1. Zn on amorphous Al2O3: DFT (r2SCAN) (remark: a learned potential made the glass) work function of the parted electrode 4.15 eV, unrelaxed work of separation 0.793 J/m²
2. CaTiO3 (001) [Pnma] grown on K2Se (110) [Fm-3m]: r2SCAN+rVV10 work of separation 0.764 J/m², shortest distance across 2.69 Å, interface dipole 1.18 eV
3. Rh (110) [Fm-3m]/BAsO4 (100) [I-4]: r2SCAN+rVV10 with HSE06 band edges (remark: this method failed a lab check: a barrier's change between two metals on one substrate) electron barrier 2.45 eV, hole barrier 4.29 eV
4. Cmc21 WP2(010) on P63/mmc Mg(10-10): r2SCAN+rVV10 work of separation 1.73 J/m², shortest distance across 2.50 Å, contact potential 1.23 eV
5. Fd-3m LaNi2(100) on Pca21 HfO2(100): r2SCAN+rVV10 (remark: this method failed a lab check: work of separation) work of separation 2.00 J/m²
6. ZrO2 (100) [P42/nmc]/KAgO (110) [I4/mmm] heterointerface: r2SCAN+rVV10 with HSE06 band edges valence offset (film less substrate) 0.0463 eV, conduction offset (film less substrate) 2.78 eV
7. P-4m2 AlInP2(001) [zincblende (100)] on I-4 Cu2ZnSnS4(001), fit 2: r2SCAN+rVV10 with HSE06 band edges valence offset (film less substrate) -0.204 eV, conduction offset (film less substrate) 0.653 eV
8. KBr (001) (rock salt type)/Zn (0001) interface: r2SCAN+rVV10 spacing 3.36 Å
9. Ir (100) [Fm-3m] grown on Ba2ZnN2 (001) [I4/mmm], fit 2: r2SCAN+rVV10 shortest distance across 3.32 Å, interface dipole 4.04 eV
10. PdTe (0001) [P63/mmc] grown on MoO2 (101) [P42/mnm]: r2SCAN+rVV10 shortest distance across 2.63 Å
11. ZrSi2 (021) [Cmcm] grown on SrCuAs (11-20) [P63/mmc], fit 3: r2SCAN+rVV10 shortest distance across 2.22 Å, interface dipole 1.87 eV
12. BaSnO3 (100) [Pm-3m]/KTaO3 (100) [Pm-3m] heterointerface: r2SCAN+rVV10 with HSE06 band edges valence offset (film less substrate) 1.11 eV, conduction offset (film less substrate) 0.262 eV
13. NiSi (001) [Pnma]/Bi2GeO5 (110) [Cmc21]: r2SCAN+rVV10 with HSE06 band edges (remark: this method failed a lab check: a barrier's change between two metals on one substrate) electron barrier 0.655 eV, hole barrier 2.88 eV
14. F-43m AgI(100) on I41/amd Mg2NF(001): r2SCAN+rVV10 work of separation 0.603 J/m², shortest distance across 2.23 Å, interface dipole 1.24 eV
15. Ga1 La1 Mg1 (#189): DFT (r2SCAN) volume 25.6 Å³ per atom [measured: volume = 25.56 Å³/atom (diffraction)]
16. Ti2N (111) (anti-rutile type)/Sc (0001) interface: r2SCAN+rVV10 work of separation 3.02 J/m², work of adhesion (at most twice the metal's surface energy) 3.00 J/m², contact angle 0 degrees, spacing 2.20 Å
17. Ni2Si (100) [Pnma] grown on BaH2 (011) [Pnma]: r2SCAN+rVV10 shortest distance across 1.49 Å, interface dipole 2.14 eV
18. RbLaSe2 (10-11) [R-3m] grown on CuInSe2 (110) [I-42d]: r2SCAN+rVV10 work of separation 0.464 J/m², shortest distance across 2.47 Å, interface dipole -1.40 eV
19. P21/c SrNb2O6(010) on F-43m ZnSe(110): r2SCAN+rVV10 with HSE06 band edges valence offset (film less substrate) -2.40 eV, conduction offset (film less substrate) -0.229 eV
20. Mg (10-10) [P63/mmc] grown on GeS2 (001) [P21/c]: r2SCAN+rVV10 shortest distance across 2.41 Å, interface dipole -1.27 eV
21. Sn (100) [I41/amd] grown on LaScO3 (001) [Pnma]: r2SCAN+rVV10 shortest distance across 2.18 Å, interface dipole 1.02 eV
22. TiO2 (110) [P42/mnm] grown on Li2Se (110) [Fm-3m]: r2SCAN+rVV10 work of separation 0.431 J/m², shortest distance across 1.98 Å, interface dipole -0.141 eV
23. ScB2 (10-11) [P6/mmm]/SrTiO3 (110) [Pm-3m]: r2SCAN+rVV10 with HSE06 band edges (remark: this method failed a lab check: a barrier's change between two metals on one substrate) electron barrier 0.0957 eV, hole barrier 3.24 eV
24. ZrN (100) [Fm-3m] grown on InTe (111) [Fm-3m], fit 3: r2SCAN+rVV10 work of separation 1.41 J/m², shortest distance across 2.96 Å, contact potential -2.94 eV
25. Pr2O3 (110) [Ia-3]/ZnGa2O4 (110) [Fd-3m] heterointerface: r2SCAN+rVV10 with HSE06 band edges (remark: 4f levels left out) valence offset (film less substrate) 0.773 eV, conduction offset (film less substrate) 1.40 eV
26. YP (100) [Fm-3m] grown on NdSb (100) [Fm-3m]: r2SCAN+rVV10 work of separation 0.701 J/m², shortest distance across 3.05 Å, contact potential 0.0608 eV
27. ZrTe2 (0001) [P-3m1] grown on CaF2 (111) [Fm-3m], fit 2: r2SCAN+rVV10 shortest distance across 3.16 Å, interface dipole 0.145 eV
28. LaFeO3 (100) [Pnma] grown on Ge (110) [Fd-3m]: r2SCAN+rVV10 work of separation 1.47 J/m², shortest distance across 1.90 Å, interface dipole -1.14 eV
29. Sc2C (01-11) [P-3m1] grown on SrSiO3 (10-1) [C2/c]: r2SCAN+rVV10 shortest distance across 2.06 Å, interface dipole 1.03 eV
30. GdAlO3 (110) [Pnma]/TiO2 (101) [P42/mnm] heterointerface: r2SCAN+rVV10 with HSE06 band edges (remark: 4f levels left out) valence offset (film less substrate) -0.697 eV, conduction offset (film less substrate) 2.76 eV
31. Sn0.125Ge0.875/Sn0.09375Si0.90625 interface (substrate: Si0.5Ge0.5(001)): HSE06 + SOC electron barrier from the first layer into the second -0.357 eV, hole barrier from the first layer into the second 0.903 eV, calculated second layer's gap 0.839 eV
32. In0.3125Al0.6875As0.4375Sb0.5625/AlAs0.75Sb0.25 on InP(001): HSE06 + SOC hole barrier from the first layer into the second 0.483 eV, calculated second layer's gap 1.50 eV